optB88-vdW run on monoclinic Sc₅In₂N₇ in #12 finished: hole mass (harmonic mean over directions) = 0.503 m_e
PBEsol run on tetragonal ordered HfSn₀.₅Si₀.₂₅Ge₀.₂₅O₄ in #115 finished: theoretical smallest direct gap = 3.271 eV
LDA run on rhombohedral Rb₂TeCl₃I₃ in #160 (remark: doubtful: it includes the strain energy of another functional's geometry) finished: energy of formation = -1.5 eV per atom
HSE06@PBE run on hexagonal ordered In₀.₅Al₀.₅N in #187 finished: theoretical band gap = 1.8 eV [observed: In0.5Al0.5N (alloy, wurtzite, P63mc): optical gap 2.56 eV (film, sputtered on sapphire, degenerate n-type 10^20-10^21 cm-3, Burstein-Moss shifted)]
PBE run on RuNiSi4 in P4/mmm, -1.5% biaxial strain in the (110) plane finished: lattice constant a = 3.898 Å, lattice constant c = 5.591 Å, density = 5.322 g/cm³, mean distance to the nearest neighbour = 2.371 Å, shortest distance from Si to its first shell of neighbours = 2.356 Å, longest distance from Si to its first shell of neighbours = 2.943 Å
PBE+U run on rhombohedral ErNbC₂ in #166 finished: density of states at the Fermi level = 0.163 states/eV per atom, mean Fermi velocity = 5.222 10⁵ m/s, spin polarisation near the Fermi level = -1.61 %, largest spin moment on one atom = 2.983 μB
r2SCAN run on Au2Cu2In3Sn in Pmm2 finished: density of states within about 0.2 eV of the Fermi level = 0.305 states/eV per atom
MACE-MPA-0 (machine-learned potential) run on RuRhAl2 in P4/mmm, +1% uniaxial strain along [110] finished: volume = 14 Å³ per atom
HSE06@PBE run on trigonal MgZn₂O₃ in #156, (0001) plane strained biaxially by +0.75% finished: theoretical band gap = 2.9 eV [observed: MgZn2O3 (alloy, P63mc): band gap 3.99 eV (film, optical transmission)]
PET-MAD-S 1.6 (machine-learned potential) run on ScHfH4 in R-3m finished: shear modulus (Hill average) = 59.57 GPa, Young's modulus (Hill average) = 149.1 GPa, elastic constant C11 = 190.0 GPa, elastic constant C12 = 67.09 GPa, elastic constant C13 = 45.47 GPa, elastic constant C33 = 202.9 GPa
MACE-MPA-0 (machine-learned potential) run on NbRu in P-6m2 finished: volume = 16 Å³ per atom [observed: NbRu (P4/mmm): volume 15.88 Å³/atom (diffraction)]
vdW-DF2 run on hexagonal NiIn₂SnO₆ in #187, (0001) plane strained biaxially by +2.4% finished: density of states within about 0.2 eV of the Fermi level = 0.147 states/eV per atom
r2SCAN run on BaFCl in P4/nmm finished: hole mass (harmonic mean over directions) = 1.600 m_e
optB86b-vdW run on YScIn2N4 in Pmm2, -0.8% uniaxial strain along [100] finished: energy relative to the unstrained cell = 0.853 meV/atom, uniaxial stress, positive in tension = -2.517 GPa
LDA run on ScNbPTe2 in R3m finished: theoretical band gap = 0.0 eV
PET-OMat-S (machine-learned potential) run on Nb3Sn in Pm-3m finished: volume = 19 Å³ per atom [observed: Nb3Sn (Pm-3n): volume 18.49 Å³/atom (diffraction)]